| Formula | Space group | System | Functional | Remark | Result | measured |
|---|---|---|---|---|---|---|
| cubic sodium niobate | - | - | MACE-MPA-0 (machine-learned potential) | - | longitudinal wave speed c$_{L}$ in a polycrystal 8.427 km/s; polycrystalline transverse sound velocity 4.709 km/s; Debye temperature Θ$_{D}$ from the average sound velocity 665.8 K | - |
| Ga$_{2}$AlInAsBi$_{3}$ | Cm | - | PBEsol | - | unit-cell parameter a 14.76 angstrom; cell length b 4.406 angstrom; c lattice constant 7.678 angstrom; density 6.638 g/cm3; average distance from each atom to its closest neighbor 2.630 angstrom; conventional unit-cell parameter β 99.89 degrees | - |
| WMoS$_{2}$Te$_{2}$ | P3m1 | - | PET-OMat-S+D3(BJ) (machine-learned potential) | - | V/N 20.4 A^3/atom | - |
| Ta2Cu | P4/mmm | - | PW91 | - | lowest zone-centre optic mode frequency (negative when imaginary) 52.77 1/cm | - |
| CrFeO$_{3}$ | R32 | - | PBE | doubtful | computed band-gap energy 0.46 eV | CrFeO3 (alloy, R-3c): band gap = 1.67 eV (diffuse reflectance at room temperature) |
| chalcopyrite silver aluminum selenide | - | at the lattice parameters of AgGaSe$_{2}$ | PBE | - | computed smallest direct gap 1.053 eV | unstrained AgAlSe2 (chalcopyrite, I-42d): band gap = 2.55 eV |
| ZrTi$_{2}$MoSi$_{8}$ | C222 | - | PBE | - | density of states within about 0.4 eV of the Fermi energy 0.348 states/eV per atom | - |
| Cr$_{5}$B$_{3}$ | I4/mcm | under uniaxial strain of -2.4% in the [001] direction | PBE | - | density of states within about 0.4 eV of the Fermi energy 0.770 states/eV per atom; strain energy 7.409 meV/atom; uniaxial normal stress (compression negative) -11.03 GPa | - |
| LiCuS | P6$_{3}$/mmc | ε$_{biax}$ = +1% in the (0001) plane | r2SCAN | - | V/N 14.9 A^3/atom | - |
| CoAl | R-3m | +1.5% uniaxial strain along [11-20] | LDA | - | density of states within about 0.2 eV of the Fermi energy 0.974 states/eV per atom; average electron speed at the Fermi level 3.300 10⁵ m/s; spin polarisation near the Fermi level -15.01 %; maximum spin magnetic moment on a single atom 0.518 μ_B | - |
| ScIn$_{2}$GaN$_{4}$ | Cm | P = 5 GPa | PBEsol | - | longest Sc bond length in the first coordination shell 2.112 angstrom; relative volume change -3.116 % | - |
| cadmium telluride (CdTe) | - | ε$_{biax}$ = +0.75% in the (001) plane | PET-OMAD-S (machine-learned potential) | - | V/N 34.4 A^3/atom | unstrained CdTe (F-43m): volume = 34.01 Å³/atom (diffraction) |